PdGe2TeS4Se in P1, at the lattice parameters of PdPt2TeS4Se; rVV10; frequency of the lowest Γ-point optical mode (negative values denote imaginary frequencies): 79.87 cm⁻¹
orthorhombic LaScO3, uniaxial strain ε = +1.2% along [010]; PBEsol; frequency of the lowest Γ-point optical mode (negative values denote imaginary frequencies): 90.29 cm⁻¹; mean electronic dielectric constant ε∞: 5.072; polarization-averaged long-wavelength refractive index: 2.252 [expt.: LaScO3 (Pnma): refractive index 2.15 (film, ellipsometry at 400 nm)]
Li3Ga in Fm-3m, at p = 3 GPa; LDA; frequency of the lowest Γ-point optical mode (negative values denote imaginary frequencies): 245.0 cm⁻¹
K2TiBr4Cl2 in I4/mmm; optB88-vdW; frequency of the lowest Γ-point optical mode (negative values denote imaginary frequencies): -38.68 cm⁻¹